1. 2H-S2W (space group P63/mmc), ultrathin sheet, 1L: rev-vdW-DF2 ionization energy 5.9 eV; vs measured: S2W (R3m): ionisation energy 5.74 eV (film, 1 layer)
2. ordered Cd0.5Zn0.5Se (space group Pmc21), (0 1 0) face, 7.2 Å thick layer: PBEsol ionization energy 5.6 eV
3. hexagonal Cl3CsMg (space group P63/mmc), (11-20) face, 14.9 Å thick layer: PBE ionization energy 6.8 eV
4. HLiO (space group P4/nmm), ultrathin sheet, 2-layer slab: PBE ionization energy 4.7 eV
5. Zn3SO2 (space group Cmc21), (110) surface, 5.1 Å film: rev-vdW-DF2 ionization energy 6.4 eV
6. O2Si (space group R32), (10-10) face, 9.3 Å thick layer: HSE06@PBE ionization energy 9.3 eV; vs measured: O2Si (amorphous): ionisation energy 9.4 eV
7. CsLiO4Te (space group I-4), (1 0 0) face, 12.1 Å thick layer: HSE06@PBE ionization energy 8.0 eV
8. B2MgO6Sr2 (space group C2/m), (1 0 0) face, 7.9 Å thick layer: PBEsol ionization energy 4.5 eV
9. GeO3Ti (space group R-3), ultrathin sheet, 2-layer slab: rev-vdW-DF2 ionization energy 5.5 eV
10. 2H delafossite AlAuO2, (10-10) face, 7.6 Å thick layer: PBE ionization energy 4.8 eV
11. AsGa2InP2 (space group Cm), (0 1 0) face, 4.0 Å thick layer: HSE06@PBE ionization energy 5.8 eV
12. Ge2Sb6SnTe12, ultrathin sheet: PBE ionization energy 4.9 eV
13. MoSSe (space group P-3m1), ultrathin sheet, 2-layer slab: HSE06@PBE ionization energy 6.0 eV
14. diamond cubic Si (space group Fd-3m), (111) surface, 9.4 Å film, hydrogen-capped: PBE ionization energy 4.8 eV
15. CdCl2 (space group R-3m), ultrathin sheet, 4-layer slab: r2SCAN ionization energy 8.3 eV
16. AlAsGaN (space group P3m1), (11-20) face, 3.5 Å thick layer: PBEsol ionization energy 5.4 eV